We ran PBEsol+DMFT on half-Heusler VCoGe and found that its largest lasting moment of a d shell in the paramagnet is 0.033 μB and its largest instantaneous moment of a d shell is 1.847 μB. We ran optB88-vdW on hcp Fe (uniaxial strain ∥ [1-100]: +1%) and found that its volume is 10.2 Å³/atom. As measured, unstrained Fe (Im-3m) has a volume of 11.64 Å³/atom (10 K, diffraction). We ran SevenNet-0 (machine-learned potential) on tetragonal As$_{2}$O$_{2}$Te (space group I4/mmm, no. 139) (remark: doubtful: it relaxed to a cell whose proportions differ from the given one's by over 8%) and found that its elastic constant C11 is 120.0 GPa, its elastic constant C12 is 116.9 GPa, its elastic constant C13 is 25.81 GPa, its elastic constant C33 is 47.18 GPa and its elastic constant C44 is -28.79 GPa. We ran DFT (PBEsol) on hexagonal Zr$_{3}$InN$_{2}$ (space group P6$_{3}$/mmc, no. 194) and found that its volume is 15.3 Å³/atom. We ran r2SCAN+D3(BJ) on monoclinic C$_{2}$As$_{2}$F$_{12}$N$_{2}$Te$_{4}$ (space group P2$_{1}$/c, no. 14) (at 3 GPa) (remark: doubtful) and found that its hole mass (harmonic mean over directions) is 2.248 m_e. When hexagonal Zr$_{6}$MnSn$_{2}$ (space group P-62m, no. 189) is calculated with DFT (PBEsol), the elastic constant C33 is 135.6 GPa, the elastic constant C44 is 59.85 GPa, the Poisson's ratio (Hill average) is 0.334, the longitudinal speed of sound in a polycrystal is 4.799 km/s, the transverse speed of sound in a polycrystal is 2.398 km/s and the elastic Debye temperature is 291.4 K. We ran DFT (LDA) on 4H-Ag (space group P6$_{3}$/mmc, no. 194) (uniaxial strain ∥ [11-20]: +2%) and found that its density of states within about 0.2 eV of the Fermi level is 0.279 states/eV per atom, its mean Fermi velocity is 13.55 10⁵ m/s, its energy relative to the unstrained cell is 1.633 meV/atom and its uniaxial stress, positive in tension is 1.467 GPa. We ran N12 on orthorhombic Sn$_{5}$STe$_{4}$ (space group Imm2, no. 44) (+3% (100) biaxial strain) (remark: doubtful: the gap is so narrow that the bands may be crossed or inverted) and found that its calculated band gap is 0.07 eV.